In3Ga (Cmmm) (at 4 GPa) was studied in DFT (PBE), where its cell volume per atom equals 23.3 Å3/atom. Ag9InBi2 (P-6m2) was studied in DFT (PBE), where its cell volume per atom equals 21.1 Å3/atom. Within DFT (PBE), Ti3Ni3B (Fd-3m) is found to have a cell volume per atom of 12.8 Å3/atom. Measurements on InP (F-43m) find a volume of 25.03 Å³/atom (diffraction). Within DFT (PBE), zinc-blende InP (F-43m) is found to have a cell volume per atom of 26.4 Å3/atom. LiFeN (P63mc) (-0.75% uniaxial strain along [0001]) was studied in DFT (PBEsol), where its cell volume per atom equals 10.4 Å3/atom. Sr2Zr2P3Cl3 (Amm2) was studied in DFT (PBE), where its cell volume per atom equals 25.1 Å3/atom. Within PET-OMat-S (machine-learned potential), NaLiPd6 (C2/m) (-1% biaxial strain in the (001) plane) is found to have a cell volume per atom of 15.3 Å3/atom. Measurements on unstrained SiO2 (P3121) find a volume of 12.58 Å³/atom (diffraction). α-quartz SiO2 (-0.5% biaxial strain in the (0001) plane) was studied in PET-OMat-S (machine-learned potential), where its cell volume per atom equals 13.2 Å3/atom.